According to SevenNet-l3i5 (machine-learned potential), InNaSe₂ (#166) (-1.2% (0001) biaxial strain) has an energy relative to the unstrained cell of 2.032 meV/atom and a mean in-plane stress, positive in tension of -1.114 GPa.
At the GGA-PBEsol level, rutile stannic oxide (#136) (at a pressure of 3 GPa) shows a change in volume of -1.527 %.
At the GGA-PBE level, MoN₃TiZr (#107) shows a volume of 10.8 Å³ per atom.
Experimentally, CsCl (CsCl type, Pm-3m) at ambient pressure has a band gap of 8.3 eV (mostly low-temperature values). According to LDA, alpha-CsCl (Pm-3m) (at 3 GPa) has a calculated band gap of 4.91 eV.
Experimentally, unstrained C (diamond, Fd-3m) has a highest zone-centre phonon of 1332 cm⁻¹ (single crystal, T2g, Raman). According to MEAM (force field), diamond (carbon) (ε_[001] = -0.8%, uniaxial) (remark: without LO-TO splitting) has a highest zone-center phonon of 759 cm⁻¹.
At the GGA-PBEsol level, ordered Ta₀.₇₅Nb₀.₂₅C (#123) shows a density of states within about 0.2 eV of the Fermi level of 0.308 states/eV per atom, a shear modulus (Hill average) of 215.3 GPa, a Young's modulus (Hill average) of 533.3 GPa, an elastic constant C11 of 611.8 GPa, an elastic constant C12 of 278.4 GPa and an elastic constant C13 of 124.3 GPa.
In experiments on CaSi2 (R-3m), the resistivity is 33.2 μΩ cm (3-layer polytype, polycrystal, 273 K). According to GGA-PBEsol, tr3-calcium disilicide has a resistivity from phonons at 300 K (in the basal plane) of 40.06 μΩ cm, a resistivity from phonons at 300 K (along c) of 27.70 μΩ cm, an electron-phonon coupling constant λ of 0.166 and an electrons' mean free path at 300 K of 13.28 nm.
When unstrained BaTe (Fm-3m) is measured, the density is 5.13 g/cm³ (298 K). At the GGA-PBEsol level, rock-salt barium monotelluride (ε_[001] = -0.75%, uniaxial) shows a density of 5.289 g/cm³, a mean distance to the nearest neighbour of 3.445 Å, a shortest distance from Ba to its first shell of neighbours of 3.445 Å, a longest distance from Ba to its first shell of neighbours of 3.474 Å and a mean transverse strain of 0.077 %.
As measured, Ta (Im-3m) has a density of 16.4 g/cm³ (298 K) and a = 3.303 Å (body-centered cubic, 293 K). According to GGA-PBEsol, Ta (Im-3m) has a density of 17.00 g/cm³, a mean distance to the nearest neighbour of 2.842 Å, a lattice constant a of 3.282 Å and a mean distance from the Ta site to its 8 nearest neighbours of 2.842 Å.
At the revTPSS level, Al₂AsInP₂ (#156) (remark: doubtful: it includes the strain energy of another functional's geometry) shows a formation energy of -0.38 eV per atom.
Experiment gives unstrained ZnS (F-43m) a volume of 20.51 Å³/atom (diffraction). At the GGA-PBE level, sphalerite (zinc(II) sulfide) (ε_[111] = +0.75%, uniaxial) shows a volume of 20.3 Å³ per atom.
According to LAK, Pt₂SnY (#225) has a volume of 20.3 Å³ per atom.
In experiments on RuZr (Pm-3m), a = 3.25 Å (diffraction). According to GGA-PBEsol, B2 RuZr (#221) has a lattice constant a of 3.232 Å, a density of 9.456 g/cm³ and a mean distance to the nearest neighbour of 2.799 Å.
According to GGA-PBEsol, SiGe (P-3m1) has an elastic constant C44 of 42.61 GPa, a Poisson's ratio (Hill average) of 0.233, a Vickers hardness (empirical estimate) of 7.942 GPa, a longitudinal speed of sound in a polycrystal of 6.199 km/s, a transverse speed of sound in a polycrystal of 3.657 km/s and an elastic Debye temperature of 435.4 K.
According to EAM (force field), MoTa₃ (#123) has a shear modulus (Hill average) of 75.90 GPa, a Young's modulus (Hill average) of 202.6 GPa, an elastic constant C11 of 316.5 GPa, an elastic constant C12 of 130.6 GPa, an elastic constant C13 of 167.2 GPa and an elastic constant C33 of 273.5 GPa.
At the PET-MAD-S 1.6 (machine-learned potential) level, GaAlN2 (R3m) (at 3 GPa) shows a mean lattice thermal conductivity at 300 K of 165.3 W/(m K), a lattice thermal conductivity across the c axis at 300 K of 183.2 W/(m K), a lattice thermal conductivity along the c axis at 300 K of 129.5 W/(m K) and a mean lattice thermal conductivity at 300 K with a single isotope of each element of 180.7 W/(m K).